DFT results

Formula & Space group & System & experimental value & Theory & Remark & Volume per atom [Å^3/atom] \\
\hline
hcp In & - & - & In (I4/mmm): volume 26.02 Å³/atom (diffraction) & SevenNet-l3i5 (machine-learned potential) & doubtful: it relaxed to a cell whose proportions differ from the given one's by over 8% & 28 \\
FeCo₃ & Pmmm & - & - & EAM (force field) & - & 11 \\
face-centered cubic Pb & - & - & volume 30.32 Å³/atom (diffraction) & r2SCAN+rVV10 & - & 31 \\
SnSi4 & R3m & -0.75% biaxial strain in the (0001) plane & - & DFT (PBEsol) & - & 22 \\
Zr3HfO8 & Amm2 & - & - & DFT (r2SCAN) & - & 11 \\
KCoO2 & I-4 & -1.5% biaxial strain in the (001) plane & unstrained KCoO2 (P4/nmm): volume 14.36 Å³/atom (diffraction) & PET-OMat-S (machine-learned potential) & - & 16 \\
PbSi₅ & P3m1 & -1.2% uniaxial strain along [0001] & - & MACE-MPA-0 (machine-learned potential) & - & 23 \\
Rb₅AgTe₃ & P-62m & - & - & PET-OMat-S (machine-learned potential) & - & 50 \\
PbSe & Cmcm & - & PbSe (Fm-3m): volume 28.67 Å³/atom (298 K, diffraction) & DFT-LDA & - & 27 \\
Fe₂ZrSi₂ & I4/mmm & - & - & LAK & - & 14 \\
coesite (SiO2) & C2/c & -1.5% biaxial strain in the (001) plane & unstrained SiO2 (C2/c): volume 12.71 Å³/atom (diffraction) & non-SCC DFTB (tight binding) & - & 11 \\
double perovskite Ba₂YNbO₆ & - & +0.5% biaxial strain in the (111) plane & unstrained Ba2YNbO6 (Fm-3m): volume 14.99 Å³/atom (diffraction) & DFT (PBE) & - & 15 \\